compound, space group, system, functional, V/N [A^3/atom], measured
Bi4S3Te3, Cm, +2.4% biaxial strain in the (100) plane, PET-OMat-S+D3(BJ) (machine-learned potential), 29.8, -
HfTa3C4, Pm-3m, at 7.5 GPa, DFT (PBE), 11.2, -
BaCrSb2, I4/mmm, -0.75% uniaxial strain along [001], SevenNet-0 (machine-learned potential), 29.9, -
Au, I4/mmm, -, PET-MAD-S 1.6 (machine-learned potential), 18.0, Au (Fm-3m): volume = 16.96 Å³/atom (diffraction)
ordered Hf0.5Zr0.5O2, P-4m2, -, AM05, 11.0, -
KMn4Sn2, I4/mcm, -, DFT (PBE), 20.0, -
RhNiAl2, P4/mmm, -1.2% [001] uniaxial strain, DFT (PBEsol), 12.5, -
FePtGe2, P2_1, -, PET-OMat-S (machine-learned potential), 14.8, -